Task: estimate the WC result for alpha-boron suboxide.
Answer: calculated band gap 1.84 eV

Task: estimate the r²SCANh result for CdBiGaS4 in C2, No. 5.
Answer: calculated band gap 2.10 eV

Task: estimate the DFT-PBE result for the (100) surface of LaY3P4 in I4/mmm (14.4 Å film).
Answer: calculated band gap 0.00 eV

Q: What does DFT (LDA) give for the (001) surface of C49 TiSi2 in Cmcm (8.8 Å film)?
A: The calculated band gap is 0.00 eV.
In the lab, bulk TiSi2 (C49, Cmcm) shows a band gap of 0 eV (metallic, no gap).

Q: What does DFT-HSE06 give for YLuV2O8 in I-4, No. 82?
A: The calculated band gap is 4.08 eV.

Task: estimate the HSE03 result for aluminum nitride (AlN).
Answer: calculated band gap 5.16 eV
When it is measured, the band gap is 6.1 eV.

Task: estimate the DFT (LDA) result for the (0001) beta-germanium nitride surface (6.2 Å film).
Answer: calculated band gap 1.16 eV

Task: estimate the DFT-PBE result for the (11-20) RbLaO2 surface in R-3m, No. 166 (5.6 Å film).
Answer: calculated band gap 1.41 eV

Q: What does DFT-HSE06 give for the (010) Li2AgCl3 surface in Immm, No. 71 (5.2 Å film)?
A: The calculated band gap is 4.73 eV.

Task: estimate the GW (G₀W₀@PBE) result for ScInGa2O6 in R3, No. 146.
Answer: calculated band gap 4.34 eV

Q: What does DFT-PBE give for the (0001) surface of Ti in P6/mmm (9.3 Å film)?
A: The calculated band gap is 0.00 eV.
In experiments on bulk Ti (P63/mmc), the band gap is 0 eV (a metal, no gap).

Q: What does PBE+D3(BJ) give for Al2TeSe in R3m?
A: The calculated band gap is 0.83 eV.

Q: What does DFT-PBEsol give for SnSiGe2O8 in Pmmm, No. 47?
A: The calculated band gap is 1.55 eV.

Task: estimate the HSE06@PBE result for a (100)-oriented surface of stishovite (silica) in P42/mnm, No. 136 (6.3 Å film).
Answer: calculated band gap 6.46 eV
In experiments on bulk SiO2 (P42/mnm), the optical gap is 8.75 eV (single crystal, 290 K, optical absorption threshold).

Task: estimate the DFT-PBEsol result for the (100) surface of MgCd4Se5 in I-4m2 (8.6 Å film).
Answer: calculated band gap 1.52 eV

Task: estimate the RPBE result for FeNiTlS2 in I-4m2 (remark: not the ground state).
Answer: calculated band gap 0.00 eV